{"formula": "LaAuGeH", "sg": "P-3m1", "xc": "r²SCAN", "electron-phonon resistivity at 300 K [uOhm cm]": 78.0}
{"formula": "KCu2Se2", "sg": "I4/mmm", "xc": "r²SCAN", "electron-phonon resistivity at 300 K [uOhm cm]": 47.7}
{"formula": "Mg₂PtSi", "sg": "P6₃/mmc, #194", "xc": "r²SCAN", "electron-phonon resistivity at 300 K [uOhm cm]": 12.7}
{"formula": "Ti₂SiN", "sg": "P6₃/mmc, #194", "xc": "r²SCAN", "electron-phonon resistivity at 300 K [uOhm cm]": 13.0}
{"formula": "Th₃Ti₂N₆", "sg": "I4/mmm, #139", "xc": "PBEsol", "electron-phonon resistivity at 300 K [uOhm cm]": 78.5}
{"formula": "TiTa₂C₂", "sg": "R3̄m, #166", "xc": "r²SCAN", "electron-phonon resistivity at 300 K [uOhm cm]": 13.8}
{"formula": "HfZrS", "sg": "P6̄m2, #187", "xc": "PBEsol", "electron-phonon resistivity at 300 K [uOhm cm]": 43.6}
{"formula": "NbSiAs", "sg": "P4/nmm, #129", "xc": "PBEsol", "electron-phonon resistivity at 300 K [uOhm cm]": 38.6, "measured": "resistivity 410 μΩ cm (300 K)"}